Formula & Space group & Case & Theory & Remark & Highest optical phonon frequency at Γ [1/cm] & experiment \\
\hline
CoRuSi$_4$ & P4/mmm & - & r²SCAN & without LO-TO splitting & 389 & - \\
rock-salt TaC & Fm-3m & -3% biaxial strain in the (001) plane & PET-OMat-S (machine-learned potential) & without LO-TO splitting & 615 & - \\
O$_4$TiW & Imm2 & - & GGA-PBEsol & without LO-TO splitting & 830 & - \\
rhombohedral bismuth selenide & - & at a pressure of 6 GPa & GFN1-xTB (tight binding) & without LO-TO splitting & 221 & Bi2Se3 (R-3m) at ambient pressure: highest zone-centre phonon = 172.5 cm⁻¹ (Raman) \\
HfMnO$_6$Sr$_2$ & P4/mmm & - & PET-OMat-S (machine-learned potential) & not the ground state; without LO-TO splitting & 700 & - \\
ordered TlBr$_{0.5}$I$_{0.5}$ & P4/mmm & - & GGA-PBEsol & without LO-TO splitting & 67 & - \\
Al$_4$GaN$_6$Sc & P3m1 & - & SevenNet-0 (machine-learned potential) & without LO-TO splitting & 795 & - \\
tausonite (strontium titanate) & - & biaxial ε$_∥$ = -1.6%, (001) plane & GGA-PBE & without LO-TO splitting & 544 & unstrained SrTiO3 (cubic perovskite, Pm-3m): highest zone-centre phonon = 546.1 cm⁻¹ (single crystal, 300 K, FTIR reflectivity) \\